DFT results

* BeAlB (F-43m): DFT-r2SCAN D_calc 2.56 g/cm3, decomposition energy ΔEd (compound minus competing phases) -31 meV per atom, atomization energy per atom 4.61 eV atom⁻¹, DOS at EF 0.01 per eV per atom
* zirconium silicon telluride (P4/nmm): r2SCAN+rVV10 formation energy per atom -0.91 eV atom⁻¹
* (110)-oriented B2 FeCo surface (Pm-3m): DFT-r2SCAN (remark: on (110), O next to Fe, H to Co and Fe) activation barrier Ea for H2O(ads) dissociation calculated with the r2SCAN functional 0.58 eV, H2O dissociation barrier starting from the gas-phase molecule at the r2SCAN level 0.13 eV, ETS(H2O dissociation, r²SCAN) 0.129 eV
* K2CdGeTe4 (I-42m): DFT-r2SCAN formation energy per atom -0.74 eV atom⁻¹
* LaSbS3 (P212121), elements: metals: DFT-r2SCAN lowest formation energy of an AB + BA antisite defect pair 0.55 eV
* Sc7Ag2Te2 (Imm2): r2SCAN+rVV10 D_calc 5.14 g/cm3, decomposition energy ΔEd (compound minus competing phases) 37 meV per atom, atomization energy per atom 4.29 eV atom⁻¹, DOS at EF 0.76 per eV per atom
* (111)-oriented Heusler CuAuZn2 surface: DFT-r2SCAN surface energy per unit area 1.18 J m⁻²
* Ti2P (P-62m): DFT-r2SCAN volume 14.7 A^3/atom
* MnPdGe (P-62m): DFT-r2SCAN volume 15.4 A^3/atom; vs measured: volume 15.17 Å³/atom (diffraction)
* Sc2(CN2)3 (R-3c): r2SCANh magnetization M 0.00 μ_B/atom
* (121)-oriented inverse spinel magnesium thioindate surface (Imma): DFT-r2SCAN surface energy per unit area 0.56 J m⁻²
* CaTa2C3 (P-3m1): DFT-r2SCAN incompressibility 215 GPa
* BaYCuTe3 (Cmcm), (130) surface: DFT-r2SCAN ionization potential (IP) 4.22 eV
* (011)-oriented LaGeSe3 surface (P21/c): DFT-r2SCAN surface energy per unit area 0.37 J m⁻²
* Cs2LiTbCl6 (Fm-3m): r2SCAN+rVV10 volume 28.1 A^3/atom
* (010)-oriented BaMg2O3 surface (Cmc21): DFT-r2SCAN surface energy per unit area 0.86 J m⁻²